Simulation summary

TiAg [P4/nmm] by DFT (PBEsol) → atomic volume 16.4 Å3/atom [measured: TiAg (P4/mmm): volume = 17.17 Å³/atom (diffraction)]
Al1 B1 N1 P1 [No. 187], under biaxial strain of -2.4% in the (0001) plane, other dimensions fixed by HSE06@PBE → calculated E_gap 1.08 eV
Hf1 Re1 S2 Te2 [No. 44], under biaxial strain of +2% in the (001) plane by DFT (PBE) → density of states within about 0.4 eV of the Fermi energy 0.490 states/eV per atom, strain energy 4.807 meV atom⁻¹, mean in-plane stress σ∥ (positive = tensile) 1.386 GPa
AuGa2AlP4 [Pm] by DFT (PBE) → atomic volume 21.1 Å3/atom
Be1 Mg1 S4 Zn2 [No. 160], +2.4% uniaxial strain parallel to [1-100] by DFT (PBEsol) → unit cell dimension a 3.804 Å, lattice parameter c 36.87 Å, D_calc 3.207 g/cc, nearest-neighbor distance averaged over all atoms 2.251 Å, minimum first-shell coordination distance d_min of Be 2.077 Å, maximum first-shell Be–neighbour separation r_max 2.302 Å
N8 Si3 Zr3 [No. 174] by vdW-DF2 (remark: doubtful) → hole effective mass mh* harmonically averaged over directions 3.295 m0
half-Heusler ScNiSb by DFT (PBE) → D_calc 6.531 g/cc, nearest-neighbor distance averaged over all atoms 2.650 Å, unit cell dimension a 6.120 Å, mean Sc-site bond distance (CN = 4) 2.650 Å [measured: a = 6.076 Å (half-Heusler, MgAgAs type, 300 K, powder X-ray diffraction)]
Co1 Fe3 [No. 65], -1.5% uniaxial strain parallel to [001] by DFT-LDA → net magnetization 1.94 μB per atom [measured: unstrained Co1 Fe3 (phase not stated): saturation moment per atom = 2.5 μB (approximate peak value of Fe-Co alloys near this composition)]
Co9 Nb1 Ta2 [No. 160] by WC (remark: doubtful: it includes the strain energy of another functional's geometry) → ΔHf -0.25 eV/atom
SiGe3 [P-6m2] by MACE-MPA-0 (machine-learned potential) → atomic volume 22.7 Å3/atom
Ge1 Pd3 [No. 221] by revTPSS (remark: doubtful: it includes the strain energy of another functional's geometry) → ΔHf -0.43 eV/atom
CoCu [P63/mmc], +1.6% uniaxial strain along [1-100], other dimensions held by DFT (PBEsol) → net magnetization 0.77 μB per atom
Ge2 Mg1 Sc1 [No. 38] by DFT (PBEsol) → maximum first-shell Sc–neighbour separation r_max 2.999 Å
P-copper tungsten sulfide by PBE+D3(BJ) → low-frequency dielectric constant 6.8
Hf2ZrS6, sheet, +1% biaxial strain in its plane by DFT (PBE) → ionisation energy 6.40 eV
Al3PAsSb [Cm] by DFT (PBEsol) → mean Al-site bond distance (CN = 4) 2.498 Å
Ag5 Ni1 Sn2 [No. 6], under biaxial strain of +1% in the (100) plane, other dimensions fixed by SevenNet-0 (machine-learned potential) → strain energy 1.872 meV atom⁻¹, mean in-plane stress σ∥ (positive = tensile) 1.585 GPa
Ni1 Ru1 Si4 [No. 166] by MACE-MPA-0 (machine-learned potential) → lowest zone-center optical phonon frequency (negative if imaginary) 59.28 cm^-1
ordered PbS0.4Se0.4Te0.2 [No. 119] by r2SCAN meta-GGA → D_calc 6.573 g/cc, nearest-neighbor distance averaged over all atoms 2.918 Å, unit cell dimension a 5.370 Å, lattice parameter c 24.28 Å, mean Pb-site bond distance (CN = 4) 2.955 Å
NaCl-type strontium oxide, P = 2 GPa by DFT (PBE) → atomic volume 17.1 Å3/atom [measured: SrO (Fm-3m) at ambient pressure: volume = 17.19 Å³/atom (298 K, diffraction)]
In2Sb2S3Te2Se, sheet by DFT (PBE) (remark: doubtful) → ionisation energy 4.99 eV
L12 Au3Ni, P = 2 GPa by EAM (force field) (remark: without LO-TO splitting) → highest-frequency Γ mode without LO–TO splitting 161 cm^-1
Nb4AsP3 [Pmm2], +2% biaxial strain in the (001) plane, other dimensions held by SCAN → density of states within about 0.2 eV of the Fermi energy 0.134 states/eV per atom
bunsenite (nickel oxide), under biaxial strain of +0.8% in the (110) plane by DFT (PBE) (remark: not the ground state) → density of states within about 0.2 eV of the Fermi energy 0.522 states/eV per atom, average vF 2.807 10⁵ m/s, electron spin polarization in an energy window around EF 9.99 %, maximum spin magnetic moment on a single atom 1.483 μ_B [measured: unstrained NiO (Fm-3m): ordered moment = 1.81 μB (single crystal, for Ni, spin moment gS, neutron diffraction)]
indium bismuthide (InBi) [No. 129] by r2SCAN+rVV10 → atomic volume 30.5 Å3/atom [measured: volume = 29.88 Å³/atom (diffraction)]
Fe2P-type Pt2Ge [No. 189], [1-100] axis strained by +2.25%, remaining dimensions unchanged by DFT (PBEsol) → density of states within about 0.2 eV of the Fermi energy 0.223 states/eV per atom
Al3 O6 Ti1 [No. 146] by DFT (PBEsol) → ΔHf -2.95 eV/atom
Bi2 In1 O6 Sc1 [No. 148] by DFT (PBEsol) → lowest zone-center optical phonon frequency (negative if imaginary) 94.80 cm^-1, average electronic part of the relative permittivity 5.750, long-wavelength refractive index n∞ averaged over polarisation directions 2.398, Δn (ne − no) -0.291
Ga5Sc3N8 [P3m1] by revPBE → calculated E_gap 2.18 eV
TaVO5 [P1], on the lattice of TaNbO5 by DFT (PBE) (remark: doubtful) → hole effective mass mh* harmonically averaged over directions 2.323 m0
Sn3TeSe5 [P3m1] by optB86b-vdW → density of states within about 0.2 eV of the Fermi energy 0.189 states/eV per atom
ordered Si0.5Ge0.375Sn0.125 [No. 8], [010] axis strained by +2.4%, remaining dimensions unchanged by PET-MAD-S 1.6 (machine-learned potential) → strain energy 5.278 meV atom⁻¹, uniaxial stress (tension positive) 3.052 GPa